Simulation summary

Task: estimate the BLYP result for Ca2LuCo7P3 (I-4m2, tetragonal).
Answer: magnetic moment 0.1 μ_B/atom

Task: estimate the HSE03 result for Ca3GeO (Imma) (+2% uniaxial strain along [100], other dimensions held).
Answer: calculated minimum direct energy gap 0.438 eV
When unstrained Ca3GeO (Imma) is measured, the band gap is 0.8 eV (powder, diffuse reflectance).

Task: estimate the DFT (PBEsol) result for Cu4Ga (I4/m, tetragonal).
Answer: ρ_calc 8.931 g/cm³, mean nearest-neighbour (NN) spacing 2.556 Å, lattice parameter along the a axis 5.766 Å, unit-cell parameter c 3.623 Å and mean distance d_avg of the 12 nearest atoms from the Cu site 2.572 Å

Task: estimate the LDA+U result for Eu3HgSTe3 (R3m, rhombohedral).
Answer: calculated band gap 0.0 eV

Task: estimate the EAM (force field) result for Fe2PdNi9 (P4/mmm, tetragonal).
Answer: c44 107.5 GPa, ν (Hill average) 0.316, vL (polycrystal) 5.232 km s⁻¹, transverse acoustic velocity vT in polycrystalline form 2.716 km s⁻¹ and Debye temperature (elastic) 402.2 K

Q: What does BEEF-vdW give for AgAu5In4Sb4 (P-1)?
A: The electronic density of states near the Fermi level (within about 0.4 eV) is 0.393 states/eV per atom.

Task: estimate the SevenNet-0+D3(BJ) (machine-learned potential) result for C4H10F4GeS2 (P21/c, monoclinic).
Answer: cell volume per atom 10 Å^3/atom
Experiment gives C4H10F4GeS2 (P21/c) a volume of 10.28 Å³/atom (120 K, diffraction).

Q: What does DFT (PBEsol) give for TlCrF6 (R-3, rhombohedral) (-0.75% biaxial strain in the (0001) plane)?
A: The cell volume per atom is 13 Å^3/atom.

Task: estimate the HSE06+D3 result for C4H4Br2 (P-1, triclinic) (on the lattice of C4H4I2).
Answer: calculated band gap 4.0 eV

Task: estimate the TASK result for RbKAg2Cl6 (P-1).
Answer: reflectance at 589 nm 5.901 %, index of refraction at 589 nm 1.362, imaginary part of the refractive index at 589 nm 0.459, index of refraction at 193 nm 1.668 and imaginary part of the refractive index at 193 nm 0.047

Q: What does PET-MAD-S 1.6 (machine-learned potential) give for TaW7 (P4/mmm, tetragonal)?
A: The shear modulus (VRH average) is 118.7 GPa, the VRH-averaged elastic modulus E is 302.0 GPa, the c11 is 378.6 GPa, the c12 is 144.1 GPa, the c13 is 142.0 GPa and the c33 is 376.4 GPa.

Task: estimate the SOGGA result for Ti5Mo4Ru (P4/mmm, tetragonal).
Answer: cell volume per atom 15 Å^3/atom

Task: estimate the vdW-DF result for Ti3S2Se2Te2 (P3m1, trigonal).
Answer: electronic density of states near the Fermi level (within about 0.2 eV) 0.372 states/eV per atom

Q: What does DFT (r2SCAN) give for Nb4Co3Ni (Amm2, orthorhombic)?
A: The cell volume per atom is 14 Å^3/atom.

Q: What does DFT (r2SCAN) give for Mg5NbO6 (C2/m, monoclinic) (remark: doubtful: a missing or small moment may come from starting with too little spin, or none)?
A: The ρ_calc is 4.412 g/cm³, the mean nearest-neighbour (NN) spacing is 2.071 Å, the lattice parameter along the a axis is 5.248 Å, the unit-cell edge length b is 9.066 Å, the unit-cell parameter c is 5.222 Å and the lattice parameter β (conventional cell) is 109.9 °.

Q: What does MS-B86bl give for Cr2PdSe6 (P-31m) (at 2 GPa)?
A: The cell volume per atom is 20 Å^3/atom.

Task: estimate the vdW-DF2 result for MoRuCo (P63/mmc, hexagonal) (+0.75% uniaxial strain along [1-100]).
Answer: cell volume per atom 14 Å^3/atom

Task: estimate the DFT (PBEsol) result for Ru5Rh3 (Im-3m, cubic) (remark: doubtful: the cell is unstable against strain in DFT).
Answer: c11 46.03 GPa, c12 411.4 GPa and c44 181.7 GPa

Q: What does RPA@PBEsol give for ZrNbCr2Ge2 (P4mm) (remark: doubtful: it includes the strain energy of another functional's geometry)?
A: The formation energy from the elements is -0.4 eV atom⁻¹.

Task: estimate the DFT (r2SCAN) result for SrSn5Te6 (C2/m, monoclinic).
Answer: cell volume per atom 33 Å^3/atom

Task: estimate the DFT (r2SCAN) result for ordered Cs0.5Rb1.5PbSb2 (Amm2, orthorhombic).
Answer: formation energy from the elements -0.4 eV atom⁻¹

Q: What does DFT (r2SCAN) give for Zr4NbCN4 (R3m, rhombohedral)?
A: The electronic density of states near the Fermi level (within about 0.2 eV) is 0.316 states/eV per atom.

Q: What does hybrid DFT (HSE06) give for WSi (P213, cubic) (+4.5% uniaxial strain along [111])?
A: The calculated band gap is 0.0 eV.

Q: What does DFT (LDA) give for Co5Ge (P-3m1)?
A: The calculated band gap is 0.0 eV.

Task: estimate the LAK result for PtAsS (P213, cubic).
Answer: formation energy from the elements -0.5 eV atom⁻¹

Q: What does PBEsol+DMFT give for Cs2NaTiCl6 (Fm-3m, cubic) (at 1.5 GPa)?
A: The maximum long-time d-shell magnetic moment in the paramagnetic phase is 0.991 μB and the max. instantaneous d moment is 1.382 μB.

Q: What does PET-OMat-S (machine-learned potential) give for SiCoGe (Pnma, orthorhombic) (-2% uniaxial strain along [010])?
A: The E(ε) − E(0) is 1.916 meV atom⁻¹ and the applied uniaxial stress (σ > 0 for tension) is -2.013 GPa.

Task: estimate the hybrid DFT (HSE06) result for LiTaO3 (Pnma, orthorhombic) (at 3 GPa).
Answer: calculated minimum direct energy gap 4.349 eV and direction-averaged hole mass mh (harmonic mean) 2.547 mₑ
Experiment gives LiTaO3 (R3c) at ambient pressure a smallest direct gap of 4.9 eV (298 K).

Task: estimate the LAK result for TiRu5Al4 (P4/mmm, tetragonal) (at 2.5 GPa).
Answer: calculated band gap 0.0 eV

Q: What does PET-OMat-S (machine-learned potential) give for NbMoN2 (P-6m2, hexagonal)?
A: The lowest ω_opt(Γ) (< 0 if imaginary) is 177.3 cm-1.

Task: estimate the DFT (PBEsol) result for Hg3S2Se (P63mc) (+3% biaxial strain in the (0001) plane).
Answer: calculated band gap 0.0 eV

Task: estimate the r²SCAN+rVV10 result for C10HgMn2O10 (P-1, triclinic) (+4.5% biaxial strain in the (010) plane, other dimensions held).
Answer: lowest ω_opt(Γ) (< 0 if imaginary) 40.19 cm-1